DFT results

According to LDA, the (10-11) surface of 3R-CaSi2 [R-3m] (12.9 Å film) has a work function Φ of 4.1 eV. According to PBE, a neutral carbon vacancy (next to 3 Mo and 1 Si) in MoSiC$_2$ [P6$_3$mc] (32-atom cell, chemical potentials of the pure elements) has a defect formation enthalpy ΔH$_f$ of -0.1 eV. At the r2SCAN level, a 2D sheet of ScSbSeTe$_2$ (remark: doubtful) shows an electron affinity of 4.1 eV. According to PBE, a 2D sheet of W$_4$Te$_3$S$_5$ (remark: doubtful: it includes the strain energy of another functional's geometry) has a formation energy from the elements of -0.5 eV per atom. At the PET-MAD-S 1.6 (machine-learned potential) level, rock-salt NaCl [Fm-3m] shows a cell volume per atom of 22 Å³ per atom. In the lab, it shows a volume of 22.43 Å³/atom (298 K, diffraction). At the HSE06@PBE level, In$_4$BP$_5$ [Cm] shows a calculated energy gap of 1.0 eV. According to PBE, a fluorine substitutional on oxygen (site 1 of 3) in RuIr$_3$O$_8$ (ruthenium iridium oxide) [Cmmm] (12.5% F substitution) has a near-Fermi-level density of states (DOS, window half-width ≈ 0.4 eV) of 0.473 states/eV per atom. At the PBE level, Sc$_3$AlN$_4$ (scandium aluminum nitride) [R-3m] shows a cell volume per atom of 11 Å³ per atom. According to RPBE, TiGeSi(001) surface [C2/c] (t$_{film}$ = 8.7 Å) (remark: doubtful: it includes the strain energy of another functional's geometry) has a γ$_{surf}$ of 1.5 J/m². According to r2SCAN, zinc-blende SiGe(110) surface (11.9 Å slab, dangling bonds saturated with H) has an ionization potential of 4.7 eV. At the MEAM (force field) level, MnFe$_3$ intermetallic [Pm-3m] shows a cell volume per atom of 12 Å³ per atom. According to PBEsol, AlGa$_2$NP$_2$ [Imm2] has a formation energy from the elements of -0.5 eV per atom. At the PBEsol level, As substituting for Si (site 5 of 11) in PbSi11 [P3m1] (1 in 44) shows a ΔE$_{sub}$ of 0.4 eV. At the PW91 level, ferrite (elemental iron) shows a near-Fermi-level density of states (DOS, window half-width ≈ 0.2 eV) of 0.967 states/eV per atom, an average Fermi velocity of 3.839 10⁵ m/s, a spin polarisation of the electronic states near the Fermi level of 35.22 % and a maximum local spin moment of 2.289 Bohr magnetons. When Fe (Im-3m) is measured, the ordered moment is 2.2 μB (for Fe, polarized neutron diffraction). According to AM05, MgHfAs$_2$ (magnesium hafnium arsenide) [I-42d] (remark: doubtful: it includes the strain energy of another functional's geometry) has a formation energy from the elements of -0.4 eV per atom. According to rVV10, a 2D sheet of 1T-TiSSe (N = 2 layers) has a work function Φ of 5.6 eV. According to HSE06@PBE, a sheet of InGaSe2 [P63mc] (1 layer) has a calculated minimum direct energy gap of 2.421 eV. According to LDA, a 2D sheet of tantalum disulphide has a work function Φ of 5.3 eV. At the rev-vdW-DF2 level, a 2D sheet of Mn$_2$SeTe [P4mm] (N = 3 layers) (remark: doubtful) shows a work function Φ of 4.3 eV. According to PBE, europous oxide(001) surface [Fm-3m] (t$_{film}$ = 5.1 Å) has an average nearest-neighbor distance ⟨d$_{NN}$⟩ of 2.353 Å, an extent of the slab's atomic coordinates along the surface normal of 2.569 Å and a minimum atomic pair distance r$_{min}$ of 2.353 Å. According to PET-OMat-S (machine-learned potential), a neutral rubidium vacancy in B1 rubidium hydride (32-atom host supercell, H-rich regime) has a defect formation enthalpy ΔH$_f$ of 1.3 eV. According to PBE+D3(BJ), the (001) surface of InAlO$_3$ (indium aluminum oxide) [C2/m] (t$_{film}$ = 11.7 Å) has an ionization potential of 6.5 eV. At the LDA (VWN) level, a film, in (001) orientation, of silver monochloride (thickness: approx. 11 Å) shows a calculated energy gap of 0.8 eV. At the PW91 level, a neutral Te vacancy (3-fold site) in a sheet of Sb2Te3 (under -2% of biaxial strain in its plane, 45-atom cell, Sb-rich) (remark: doubtful: it includes the strain energy of another functional's geometry) shows a defect formation enthalpy ΔH$_f$ of 1.1 eV.